Calculated properties

## Cs₃Co₂O₅ (space group Pm)
r2SCAN+U results
calculated band-gap energy: 1.42 eV

## EuIn2 (space group P6/mmm)
PBE results
formation energy: -0.46 eV/atom

## Ir₂FeAl (space group Fm-3m)
r2SCAN results
formation energy: -0.61 eV/atom

## LiSc₂Ir (space group Fm-3m)
r2SCAN results
net magnetization: 0.00 μB/atom

## SrCuScS₃ (space group P2₁/m)
HSEsol results
calculated band-gap energy: 1.41 eV
observed: SrCuScS3 (Cmcm): band gap = 2.24 eV (powder, diffuse reflectance)

## Ac₂SeF₄ (space group R-3m)
r2SCANh results
calculated smallest direct gap: 4.87 eV
crystallographic density Dx: 7.84 g/cc
energy relative to competing phases: -19 meV/atom

## Rb2LiAlF6 (space group Fm-3m)
r2SCAN results
crystallographic density Dx: 4.02 g/cc
energy relative to competing phases: 20 meV/atom
cohesive energy of the solid: 4.63 eV/atom

## BaNiP₂ (space group Cmcm)
HSE06 results
calculated smallest direct gap: 0.67 eV

## Y₂Pt₄AlSi₃ (space group Ibam)
a learned potential, which relaxed it where DFT didn't results
relaxed volume (MLIP only): 17.49 Å³/atom
ML-potential formation energy at its own relaxed geometry: -1.027 eV/atom
energy above the convex hull after relaxation with a machine-learned potential alone: 112 meV/atom

## Ti3Nb3Ga2B (space group P-62m), no spin
r2SCAN results
shear modulus of elasticity: 83 GPa
tensile modulus: 211 GPa

## Ag₂CoCl₄ (space group I-42m)
r2SCAN+U results
average volume per atom: 27.4 Å³/atom

## α-CsReO4 (space group I41/amd)
optB86b-vdW results
formation energy: -2.02 eV/atom
observed: CsReO4 (Pnma): formation enthalpy = -1104 kJ/mol (evaluated thermochemical data)

## LaMgGa (space group P-62m)
r2SCAN results
average volume per atom: 25.6 Å³/atom
observed: volume = 25.56 Å³/atom (diffraction)

## CaBeVN₃ (space group P2₁)
r2SCAN results
net magnetization: 0.00 μB/atom

## L12 ScAl₃
r2SCAN results
crystallographic density Dx: 3.06 g/cc
energy relative to competing phases: -83 meV/atom
cohesive energy of the solid: 4.18 eV/atom
total DOS at the Fermi energy: 0.30 per eV per atom
observed: density = 3.032 g/cm³ (X-ray density)

## K₂VAsO₅ (space group Pm)
r2SCAN results
average volume per atom: 17.0 Å³/atom